Calculated properties

compound & symmetry & system & theory & remark & calculated min. direct gap [eV] & measured \\
\hline
Cu3PS4 & Pmn21 & on the r2SCAN structure & mBJ & - & 1.71 & - \\
NaCl-type SrTe & - & based on the r²SCAN-rVV10 crystal structure & HISS & - & 3.57 & smallest direct gap 3.6 eV (optical spectroscopy) \\
FeGe(OH)6 & P1 & - & r²SCANh & - & 2.76 & - \\
alpha-CdSO4 & - & - & DFT-PBE & - & 3.23 & - \\
Bi2ZnB2O7 & Pba2 & - & HSE06+D3 & - & 3.95 & - \\
Li2MoO3(TeO3) & P21/c & structure relaxed at the r²SCAN level & r²SCAN0 & - & 5.32 & - \\
rhombohedral Sb2Te3 & R-3m & - & HSE06+D3 & - & 0.20 & - \\
Ba4Ge3S9Cl2 & P63 & based on the r²SCAN-rVV10 crystal structure & HISS & - & 4.34 & band gap 2.91 eV (hexagonal) \\
orthorhombic YFeO3 & Pnma & based on the r²SCAN + U crystal structure & HLE17 & - & 1.84 & band gap 2.6 eV \\
Zn3P2S8 & P-4n2 & structure relaxed at the r²SCAN level & PBE0 & - & 4.19 & band gap 3.12 eV (optical) \\
Cs3Bi2I6Cl3 & P-3m1 & based on the r²SCAN-rVV10 crystal structure & QSGW & - & 4.04 & optical gap 2.07 eV \\
A-La2O3 & - & - & HSEsol & - & 5.29 & La2O3 (C-form, Ia-3): optical gap 5.6 eV (film, onset of strong absorption, UV absorption edge) \\
ZrNiSn half-Heusler & - & structure relaxed at the r²SCAN level & mBJ & - & 0.86 & smallest direct gap 1.0 eV (half-Heusler, single crystal, optical reflectivity with Kramers-Kronig analysis) \\
CsHoZnTe3 & Cmcm & based on the r²SCAN-rVV10 crystal structure & G0W0@r²SCAN & 4f levels left out & 2.72 & band gap 2.12 eV (approximate value) \\
Ag2In2GeSe6 & Cc & based on the r²SCAN-rVV10 crystal structure & LAK & - & 1.13 & optical gap 1.59 eV (single crystal, 200 K) \\
Ruddlesden-Popper Ba2ZrS4 & - & based on the r²SCAN-rVV10 crystal structure & an optimally tuned hybrid with spin-orbit coupling & - & 1.87 & - \\
K2SiO3 & P21/c & - & HSE06+D3 & - & 5.76 & - \\
half-Heusler TiNiSn & F-43m & - & B3LYP & - & 1.94 & - \\
chalcopyrite CuGaTe2 & I-42d & - & revPBE+D3 & - & 0.52 & band gap 1.2 eV (chalcopyrite, 300 K) \\
B2 TlBr & - & - & MS2 & - & 2.04 & smallest direct gap 3.02 eV (CsCl structure, 4.2 K, X6+ to X6-) \\
scheelite-type KIO4 & - & - & HSE06, corrected for spin-orbit coupling & - & 4.61 & - \\
BaLa2In2S7 & Pbam & structure relaxed at the r²SCAN level & an optimally tuned hybrid with spin-orbit coupling & - & 2.65 & - \\
CsYCdSe3 & Cmcm & - & PBE0 & - & 3.75 & optical gap 2.54 eV (for light along the 11.1 Å axis, at an unstated temperature, by optical absorption, on a single crystal) \\
chalcopyrite CuAlSe2 & I-42d & on the r2SCAN structure & LC-ωPBE & - & 6.93 & band gap 2.7 eV (chalcopyrite, direct) \\